B2 LuIr (Pm-3m): calculated and measured properties

Debye temperature. Measurements give 254.7 K (cubic, CsCl type, calorimetric, relaxation calorimetry). Calculations give 176.1 K with SevenNet-0 (machine-learned potential) and 224 K with r2SCAN.